Simulation summary

| Crystal | Symmetry | Functional | Remark | Result | lab value |
|---|---|---|---|---|---|
| CuScS2 | P3m1, No. 156 | HSE | - | calculated least direct gap 2.76 eV; density 3.89 g/cm³; energy above competing phases -27 meV/atom | smallest direct gap 2.3 eV (optical absorption) |
| K2Tl3I5 | C2/m, No. 12 | HSE | - | calculated least direct gap 3.30 eV | - |
| Na2MgSnS4 | P2/m | HSE | - | calculated least direct gap 1.85 eV | - |
| S2N2 | P21/c, No. 14 | HSE | - | calculated least direct gap 4.07 eV | - |
| KSi2BS6 | P1, No. 1 | HSE | - | calculated least direct gap 3.60 eV | - |
| KNaB2S4 | P-1, No. 2 | HSE | - | calculated least direct gap 4.22 eV | - |
| Fr5Co2O7 | Fmm2, No. 42 | r2SCAN+U | - | calculated least direct gap 0.96 eV | - |
| Cs2Na2TiTe4 | C222, No. 21 | HSE | - | calculated least direct gap 2.12 eV | - |
| Mn7Br13 | P3, No. 143 | r2SCAN+U+rVV10 | - | calculated least direct gap 1.54 eV | - |
| Cs2NaTlF6 | Fm-3m, No. 225 | HSE | - | calculated least direct gap 5.72 eV | - |
| TlInS2-III | - | HSEsol | - | calculated least direct gap 1.93 eV; density 6.85 g/cm³; energy above competing phases -19 meV/atom | TlInS2 (layered, C2/c): smallest direct gap 2.58 eV (10 K, absorption and reflection spectroscopy) |
| Cs3AuPb4 | P-4m2, No. 115 | HSE | - | calculated least direct gap 0.79 eV | - |
| ZnAl2C2 | R-3m | r²SCAN | - | calculated least direct gap 1.66 eV | - |
| Rb2WO4 | Fd-3m | GGA-PBE | - | calculated least direct gap 4.53 eV | - |
| HgO | P3112 | HSE | - | calculated least direct gap 2.84 eV | - |
| La2Bi4O6Te3 | C2/m | r2SCAN+D4 | - | calculated least direct gap 1.70 eV | - |
| RaBaFe4O8 | P-31m | r2SCAN+U | - | calculated least direct gap 3.62 eV | - |
| Na2SiN2 | I-42d | HSE | - | calculated least direct gap 3.62 eV; density 3.00 g/cm³; energy above competing phases 106 meV/atom | - |
| Ca2MnFeO5 | Pmc21 | r²SCAN | - | calculated least direct gap 1.06 eV | - |
| SrMg2Al2N4 | Cm, No. 8 | HSE | - | calculated least direct gap 3.84 eV; density 3.70 g/cm³ | - |
| MgGeP2 | Pna21, No. 33 | HSE | - | calculated least direct gap 2.38 eV | MgGeP2 (sphalerite, F-43m): band gap 2.0 eV |
| FeTi2VO7 | Cc | r2SCAN+U | - | calculated least direct gap 1.64 eV | - |
| Tl2AgCuF6 | Fm-3m, No. 225 | r2SCANh | - | calculated least direct gap 1.56 eV; density 7.51 g/cm³ | - |
| CaIn2Se4 | Fd-3m, No. 227 | HSE | - | calculated least direct gap 1.84 eV | - |
| Cs2Sr3Ge2Si6 | R-3m, No. 166 | HSE | - | calculated least direct gap 1.59 eV | - |
| HoCuS2 | Pnma, No. 62 | HSE | 4f levels left out | calculated least direct gap 2.68 eV | - |
| TlMgCl3 | Pm-3m | HSE | - | calculated least direct gap 5.33 eV | - |
| CoFeF6 | P21/c | r²SCAN | - | calculated least direct gap 1.13 eV | - |
| BaPdTe | P213, No. 198 | HSE | - | calculated least direct gap 1.47 eV | - |
| Cs2NaCrI6 | P-3m1, No. 164 | r2SCAN+rVV10 | - | calculated least direct gap 1.49 eV | - |
| LiBC4N4 | P-43m, No. 215 | HSE | - | calculated least direct gap 8.19 eV; density 1.22 g/cm³; energy above competing phases 448 meV/atom | density 1.228 g/cm³ (cubic, calculated from X-ray cell) |
| WMo2O6 | P-31m | r²SCAN | - | calculated least direct gap 0.29 eV | - |